Calculated properties

MACE-MPA-0 (machine-learned potential) gives a substitutional Sn impurity at the Co site (SnCo) in CoCl3 [C2/m] (substitution level 1/8) (remark: doubtful: it includes the strain energy of another functional's geometry) an energy of substitution of -0.71 eV.

DFT (PBEsol) gives Al7BSb8 [Imm2] a formation energy of 0.09 eV per atom.

DFT (PBEsol) gives the (010) IrSiTe surface [P2_1/c] (9.4 Å thick film) a valence band maximum below the vacuum level of 4.90 eV.

hybrid DFT (HSE06) gives the (11-20) surface of Ni3C [P6322] (9.0 Å film) a vacuum work function of 4.63 eV.

hybrid DFT (HSE06) predicts that the (001) Pb5Se4Te surface [Immm] (10.9 Å thick film) has a theoretical bandgap of 0.48 eV.

MS-B86bl gives a substitutional Pd impurity at the Ta site (PdTa) in monoclinic InTaO4 (substitution level 1/4) a net spin magnetic moment per cell of 1 μB and a largest local spin magnetic moment μ_spin of 0.266 μB.

DFT (PBEsol) gives a sheet of PtTeCl2 a valence band maximum below the vacuum level of 6.90 eV.

DFT (r2SCAN) predicts that a substitutional Cu impurity at the Ge site (CuGe) in hexagonal Mn3Ge (substitution level 1/6) has an energy of substitution of 0.81 eV.

PET-MAD-S 1.6 (machine-learned potential) predicts that In2Se [P2_1/m] has a Hill shear modulus of 14.70 GPa, an isotropic Young's modulus in the Voigt–Reuss–Hill (VRH) scheme of 38.84 GPa, a Poisson's ratio from the Hill-averaged bulk and shear moduli of 0.321, a polycrystalline longitudinal sound velocity of 2.964 km s⁻¹, an aggregate shear-wave velocity V_S of 1.522 km s⁻¹ and a Θ_D (elastic) of 169.4 K.

DFT (r2SCAN) predicts that a (100) film of SrInN (about 10 Å thick (on the ordered crystal's own axes), with Tl for the outermost In) has a vacuum work function of 3.17 eV.

SevenNet-l3i5 (machine-learned potential) predicts that a neutral Sr vacancy (next to 4 Rh and 4 Si) in Sr2Rh2GeSi [P4mm] (24-atom cell, from the pure elements) (remark: doubtful: it relaxed to a cell whose proportions differ from the given one's by over 8%) has a defect formation enthalpy ΔH_f of 1.47 eV.

hybrid DFT (HSE06) gives a substitutional Pb impurity at the Ba site (PbBa) in BaHgSnS4 [Ama2] (substitution level 1/4) a theoretical largest energy gap near the Fermi level of 3.002 eV and a theoretical ε(lowest unoccupied) − ε(highest occupied) of 3.002 eV. In experiments on undoped BaHgSnS4 (Ama2), the band gap is 2.77 eV (powder).

DFT (PBEsol) gives a neutral Al-on-Cu antisite (AlCu) in Rh5CuAl4 [P4/mmm] (calculated in a cell of 40 atoms) an electronic density of states near the Fermi level (within about 0.4 eV) of 0.298 states/eV per atom.

hybrid DFT (HSE06) gives a neutral Ti vacancy defect (Va_Ti) in TiVN [P3m1] (calculated in a cell of 27 atoms) an electronic density of states near the Fermi level (within about 0.4 eV) of 0.291 states/eV per atom.

HISS predicts that the (110) L21 MnRh2Al surface (4.2 Å thick film) (remark: doubtful) has a degree of spin polarisation around E_F of -29.96 %.

DFT (PBEsol) predicts that In substituting for Ag in Ag2O3 [Fdd2] (1 in 12) has an energy of substitution of -3.43 eV.

r2SCAN+SOC predicts that Te substituting for S in Sc4PSe2S [P2/m] (1 in 4) has an electronic density of states near the Fermi level (within about 0.4 eV) of 0.467 states/eV per atom.

hybrid DFT (HSE06) predicts that a neutral Ge-on-Si antisite (GeSi) (site 3 of 7) in Si7C3Ge4 [Cm] (calculated in a cell of 42 atoms) has an electronic density of states near the Fermi level (within about 0.4 eV) of 0.046 states/eV per atom.

PET-OMAD-S+D3(BJ) (machine-learned potential) predicts that a sheet of Lu2CCl2 [R-3m] (1 layer) has an energy of cleavage of 0.44 J m⁻².

hybrid DFT (HSE06) predicts that N substituting for S (2-fold site) in InAlS2 [C2/m] (1 in 16) has an energy of substitution of 1.90 eV.

r2SCAN+SOC gives a neutral Te vacancy defect (VTe) (site 3 of 4) in Zr3TiTe8 [C2/m] (calculated in a cell of 24 atoms) an electronic density of states near the Fermi level (within about 0.4 eV) of 0.481 states/eV per atom.

hybrid DFT (HSE06) predicts that the (11-20) Ru2Co2NiAl5 surface [R-3m] (8.2 Å thick film) has a vacuum work function of 4.74 eV.

HSE06+D3(BJ) gives a substitutional Cl impurity at the Se site (ClSe) (site 1 of 3) in Ga8Se3S5 [P1] (substitution level 1/6) a theoretical largest energy gap near the Fermi level of 0.944 eV.

vdW-DF2 gives Ba2SbTe5 [I4mm] an electronic density of states near the Fermi level (within about 0.4 eV) of 0.313 states/eV per atom.